Computed values

PET-MAD-S 1.6 (machine-learned potential) predicts that ordered SnS$_{0.25}$Se$_{0.5}$Te$_{0.25}$ (R3m) has a ΔH$_{f}$ of -0.38 eV atom⁻¹. BEEF-vdW predicts that ZnSc$_{2}$Zr (P4/mmm) has a ΔH$_{f}$ of -0.19 eV atom⁻¹. optPBE-vdW predicts that CrPt6Bi (P4/mmm) (remark: doubtful: it includes the strain energy of another functional's geometry) has a ΔH$_{f}$ of -0.07 eV atom⁻¹. DFT-r2SCAN gives InB$_{3}$N$_{2}$P$_{2}$ (Pm) a ΔH$_{f}$ of -0.24 eV atom⁻¹. SCAN+rVV10 gives Zn$_{3}$SiS$_{2}$F$_{6}$ (P-3m1) a ΔH$_{f}$ of -2.14 eV atom⁻¹. PBEsol+D3(BJ) predicts that Cs$_{3}$BiAs$_{6}$Se$_{12}$ (P-3) (remark: doubtful: it includes the strain energy of another functional's geometry) has a ΔH$_{f}$ of -0.34 eV atom⁻¹. DFT (LDA) gives cubic titanium disulphide a ΔH$_{f}$ of -1.45 eV atom⁻¹. In the lab, TiS2 (P-3m1) shows a formation enthalpy of -407 kJ/mol (powder, thermochemical tables of Kubaschewski et al.). DFT-r2SCAN gives Ag$_{2}$Al$_{2}$GeO$_{6}$ (C2/m) (remark: doubtful: it includes the strain energy of another functional's geometry) a ΔH$_{f}$ of -2.03 eV atom⁻¹.